Crystal & Space group & Method & Remark & Result & experiment \\
\hline
K-jarosite (KFe3(SO4)2(OH)6) & - & r2SCAN+U & the magnetic order is undecided & net magnetization 0.19 μ_B/atom & - \\
PmScO3 & Pnma & HSE06 hybrid DFT & 4f levels left out & calculated minimum direct energy gap 6.20 eV & - \\
LiCdZnGaO4 & Pc & r2SCAN meta-GGA & - & volume per atom 12.2 Å³/atom & - \\
CaBi2O6 & P-31m & r2SCAN meta-GGA & - & net magnetization 0.00 μ_B/atom & - \\
HfTi4N5 & R-3m & r2SCAN meta-GGA & - & elastic shear modulus 190 GPa; Young's modulus 466 GPa & Ti0.8Hf0.2N (alloy, Fm-3m): Young's modulus 447 GPa (film, Berkovich nanoindentation) \\
TlPO4 & I4_1/amd & HSE06 hybrid DFT & - & calculated electronic band gap 3.01 eV & - \\
Cu2TaO4Cl & P-1 & r2SCAN+U+rVV10 & - & E_form -1.76 eV per atom & - \\
Sc12Hf6Ti6C17 & P-3m1 & r2SCAN meta-GGA & the magnetic order is undecided & highest magnetic moment on any atom 0.08 μB; saturation magnetization 0.04 T; abs((N_↑ − N_↓)/(N_↑ + N_↓)) at E_F 20 % & - \\
L12 ZrRh3 & Pm-3m & r2SCAN meta-GGA & - & E_form -0.74 eV per atom & - \\
Rb2Pb2Ti2O7 & P-3m1 & DD-r2SCANH with spin-orbit coupling & - & minimum direct energy gap less the fundamental gap with the dielectric-dependent hybrid DD-r²SCANH 0.13 eV & - \\
Ca5Sn2As6 & C2/m & r2SCAN meta-GGA & - & volume per atom 28.2 Å³/atom & - \\
CdSeS & P2_13 & r2SCAN+rVV10 & - & calculated electronic band gap 1.26 eV & - \\